## NbTaP4 [Cm], -0.75% uniaxial strain along [100]
GGA-PBE results
unit-cell edge length a: 8.833 Å
lattice parameter b: 3.290 Å
unit cell dimension c: 7.554 Å
density: 6.874 g/cc
mean nearest-neighbour distance: 2.462 Å
shortest center-to-vertex distance in the Nb coordination polyhedron: 2.577 Å

## Ti2Ta3C5 [I4/mmm]
r²SCAN results
unit-cell edge length a: 3.131 Å
unit cell dimension c: 22.05 Å
density: 10.73 g/cc
mean nearest-neighbour distance: 2.163 Å

## TiZrSeS3O2, 2D sheet
GGA-PBEsol results
unit-cell edge length a: 3.391 Å
lattice parameter b: 4.825 Å
mean nearest-neighbour distance: 2.062 Å
out-of-plane distance between the outermost atoms: 6.098 Å
shortest center-to-vertex distance in the O coordination polyhedron: 1.733 Å
maximum first-shell O–neighbour separation r_max: 1.862 Å

## PtSn4Te10 [P-3m1], at 2 GPa
rev-vdW-DF2 results
unit-cell edge length a: 4.185 Å
unit cell dimension c: 28.43 Å
density: 7.495 g/cc
mean nearest-neighbour distance: 2.954 Å
shortest center-to-vertex distance in the Pt coordination polyhedron: 2.740 Å
maximum first-shell Pt–neighbour separation r_max: 2.740 Å

## Mg3YSi2 [P6/mmm], at 1 GPa
GGA-PBEsol results
unit-cell edge length a: 5.677 Å
unit cell dimension c: 4.270 Å
density: 3.038 g/cc
mean nearest-neighbour distance: 2.789 Å
shortest center-to-vertex distance in the Mg coordination polyhedron: 2.691 Å
maximum first-shell Mg–neighbour separation r_max: 2.838 Å

## PdMn4Ca [Cmc21]
GGA-PBE results
unit-cell edge length a: 4.088 Å
lattice parameter b: 15.53 Å
unit cell dimension c: 6.690 Å

## VPtNi [C2/c], +1.2% biaxial strain in the (001) plane
GGA-PBEsol results
unit-cell edge length a: 4.563 Å
lattice parameter b: 7.974 Å
unit cell dimension c: 4.530 Å
density: 13.12 g/cc
mean nearest-neighbour distance: 2.590 Å
shortest center-to-vertex distance in the Pt coordination polyhedron: 2.591 Å

## AgScF4 [P4/mmm], at 16 GPa
GGA-PBEsol results
unit-cell edge length a: 3.744 Å
unit cell dimension c: 6.040 Å
density: 4.488 g/cc
mean nearest-neighbour distance: 2.058 Å
shortest center-to-vertex distance in the F coordination polyhedron: 1.872 Å
maximum first-shell F–neighbour separation r_max: 1.934 Å

## Mn2PtNiSb2 [P-62m]
GGA-PBEsol results
unit-cell edge length a: 6.675 Å
unit cell dimension c: 7.815 Å
density: 10.03 g/cc
mean nearest-neighbour distance: 2.600 Å

## Ni3PSn2Cl [R3m], -1% uniaxial strain along [11-20]
GGA-PBE results
unit-cell edge length a: 5.505 Å
unit cell dimension c: 13.61 Å
density: 6.739 g/cc
mean nearest-neighbour distance: 2.336 Å
shortest center-to-vertex distance in the Sn coordination polyhedron: 2.650 Å
maximum first-shell Sn–neighbour separation r_max: 3.277 Å

## Al2CuIrSc4 [R-3m], +0.5% biaxial strain in the (0001) plane
GGA-PBE results
unit-cell edge length a: 4.713 Å
unit cell dimension c: 22.90 Å
density: 5.537 g/cc
mean nearest-neighbour distance: 2.856 Å
shortest center-to-vertex distance in the Sc coordination polyhedron: 2.835 Å
maximum first-shell Sc–neighbour separation r_max: 2.895 Å

## InCoNi [P63/mmc], at 4 GPa
GGA-PBE results
unit-cell edge length a: 4.306 Å
unit cell dimension c: 5.127 Å
density: 9.378 g/cc
mean nearest-neighbour distance: 2.512 Å
shortest center-to-vertex distance in the In coordination polyhedron: 2.486 Å
maximum first-shell In–neighbour separation r_max: 2.797 Å

## rhombohedral CrCl3, -1.5% uniaxial strain along [11-20]
r2SCAN+rVV10 results
unit-cell edge length a: 5.957 Å
unit cell dimension c: 17.28 Å
density: 3.001 g/cc
mean nearest-neighbour distance: 2.339 Å
shortest center-to-vertex distance in the Cl coordination polyhedron: 2.337 Å
maximum first-shell Cl–neighbour separation r_max: 2.346 Å
measured: unstrained CrCl3 (FeCl3 type, R-3): a = 6 Å; unstrained CrCl3 (hexagonal): density 2.87 g/cm³ (298 K)

## Cd4CuAs3 [P-6m2], at 1.5 GPa
GGA-PBEsol results
unit-cell edge length a: 4.698 Å
unit cell dimension c: 8.724 Å
density: 7.350 g/cc
mean nearest-neighbour distance: 2.721 Å
shortest center-to-vertex distance in the Cd coordination polyhedron: 2.712 Å
maximum first-shell Cd–neighbour separation r_max: 3.170 Å

## Ga4Hg11P4Cl16 [C2/m]
DFT-LDA results
unit-cell edge length a: 12.65 Å
lattice parameter b: 7.001 Å
unit cell dimension c: 21.76 Å
density: 5.497 g/cc
mean nearest-neighbour distance: 2.259 Å
interaxial angle β in the conventional cell: 94.94 deg
measured: a = 12.762, b = 7.353, c = 22.04 Å (293 K, X-ray diffraction, on the paper's own axes)

## MnNi [Amm2]
GGA-PBEsol results
unit-cell edge length a: 4.012 Å
lattice parameter b: 2.508 Å
unit cell dimension c: 4.267 Å
density: 8.790 g/cc
mean nearest-neighbour distance: 2.463 Å
shortest center-to-vertex distance in the Mn coordination polyhedron: 2.463 Å

## Hf2ZrSi2Ge [Cmmm], at 15 GPa
GGA-PBE results
unit-cell edge length a: 3.834 Å
lattice parameter b: 4.524 Å
unit cell dimension c: 11.34 Å
density: 9.744 g/cc
mean nearest-neighbour distance: 2.674 Å
mean distance d_avg of the 12 nearest atoms from the Hf site: 2.870 Å

## Ga2In2P3As [R3m], -1.5% uniaxial strain along [0001]
r²SCAN results
unit-cell edge length a: 4.059 Å
unit cell dimension c: 39.32 Å
density: 4.766 g/cc
mean nearest-neighbour distance: 2.426 Å
shortest center-to-vertex distance in the In coordination polyhedron: 2.507 Å
maximum first-shell In–neighbour separation r_max: 2.596 Å

## TiGeSi2N4O2 [P1], -1.2% uniaxial strain along [010]
GGA-PBEsol results
unit-cell edge length a: 5.089 Å
lattice parameter b: 5.362 Å
unit cell dimension c: 5.448 Å
density: 3.326 g/cc
mean nearest-neighbour distance: 1.715 Å
shortest center-to-vertex distance in the O coordination polyhedron: 1.639 Å

## LuLaMgO4 [I4mm], at 6 GPa
GGA-PBEsol results
unit-cell edge length a: 3.757 Å
unit cell dimension c: 11.86 Å
density: 7.980 g/cc
mean nearest-neighbour distance: 2.029 Å
shortest center-to-vertex distance in the O coordination polyhedron: 1.880 Å
maximum first-shell O–neighbour separation r_max: 2.236 Å

## Sn2Te3S [Cm]
r2SCAN+D3(BJ) results
unit-cell edge length a: 26.78 Å
lattice parameter b: 3.989 Å
unit cell dimension c: 6.955 Å
density: 6.016 g/cc
mean nearest-neighbour distance: 2.787 Å
interaxial angle β in the conventional cell: 104.2 deg

## Ni4PtFeMn2 [Pmm2]
GGA-PBEsol results
unit-cell edge length a: 3.577 Å
lattice parameter b: 3.581 Å
unit cell dimension c: 7.175 Å
density: 10.76 g/cc
mean nearest-neighbour distance: 2.493 Å

## MnTiSi2 [Pmn21]
GGA-PBEsol results
unit-cell edge length a: 3.766 Å
lattice parameter b: 5.780 Å
unit cell dimension c: 4.743 Å
density: 5.113 g/cc
mean nearest-neighbour distance: 2.404 Å

## NbTaS2Se2, 2D sheet, +1% uniaxial strain along a shortest lattice vector
GGA-PBEsol results
unit-cell edge length a: 3.412 Å
lattice parameter b: 5.833 Å
mean nearest-neighbour distance: 2.498 Å
out-of-plane distance between the outermost atoms: 3.385 Å
shortest center-to-vertex distance in the Ta coordination polyhedron: 2.449 Å
maximum first-shell Ta–neighbour separation r_max: 2.587 Å

## Si2GeO6 [C222], -1% biaxial strain in the (100) plane
GGA-PBEsol results
unit-cell edge length a: 5.194 Å
lattice parameter b: 8.954 Å
unit cell dimension c: 5.610 Å
density: 2.861 g/cc
mean nearest-neighbour distance: 1.628 Å
shortest center-to-vertex distance in the Ge coordination polyhedron: 1.730 Å

## MgHgPtGd [F-43m]
GGA-PBE results
unit-cell edge length a: 7.000 Å
density: 11.18 g/cc
mean nearest-neighbour distance: 3.031 Å
shortest center-to-vertex distance in the Gd coordination polyhedron: 3.031 Å
maximum first-shell Gd–neighbour separation r_max: 3.031 Å

## VMoNb2O8 [Pm], -1% uniaxial strain along [100]
GGA-PBEsol results
unit-cell edge length a: 4.748 Å
lattice parameter b: 2.874 Å
unit cell dimension c: 9.659 Å
density: 5.804 g/cc
mean nearest-neighbour distance: 1.964 Å
shortest center-to-vertex distance in the Nb coordination polyhedron: 1.941 Å

## Mo2W2Nb [Fmmm]
GGA-PBEsol results
unit-cell edge length a: 3.161 Å
lattice parameter b: 4.475 Å
unit cell dimension c: 22.43 Å
density: 13.65 g/cc
mean nearest-neighbour distance: 2.713 Å
shortest center-to-vertex distance in the Nb coordination polyhedron: 2.740 Å

## Ni2Co3Si10 [I4/mmm], -0.8% biaxial strain in the (110) plane
GGA-PBE results
unit-cell edge length a: 3.803 Å
unit cell dimension c: 26.69 Å
density: 4.947 g/cc
mean nearest-neighbour distance: 2.311 Å
shortest center-to-vertex distance in the Co coordination polyhedron: 2.296 Å
maximum first-shell Co–neighbour separation r_max: 2.332 Å

## TiBaO3 [Amm2], at 6 GPa
GGA-PBE results
unit-cell edge length a: 3.968 Å
lattice parameter b: 5.677 Å
unit cell dimension c: 5.696 Å
density: 6.036 g/cc
mean nearest-neighbour distance: 2.078 Å
shortest center-to-vertex distance in the O coordination polyhedron: 1.877 Å
measured: TiBaO3 (Amm2): a = 3.981, b = 5.671, c = 5.69 Å (diffraction, on the paper's own axes); TiBaO3 (P4mm) at ambient pressure: density 6.017 g/cm³

## MoW4N5 [P-6m2]
GGA-PBEsol results
unit-cell edge length a: 2.846 Å
unit cell dimension c: 14.36 Å
density: 14.86 g/cc
mean nearest-neighbour distance: 2.172 Å
shortest center-to-vertex distance in the N coordination polyhedron: 2.148 Å
maximum first-shell N–neighbour separation r_max: 2.208 Å

## Mo2W2Se3Te5 [Pm]
PBE+D3(BJ) results
unit-cell edge length a: 6.197 Å
lattice parameter b: 3.375 Å
unit cell dimension c: 13.29 Å
density: 8.624 g/cc
mean nearest-neighbour distance: 2.658 Å
interaxial angle β in the conventional cell: 96.24 deg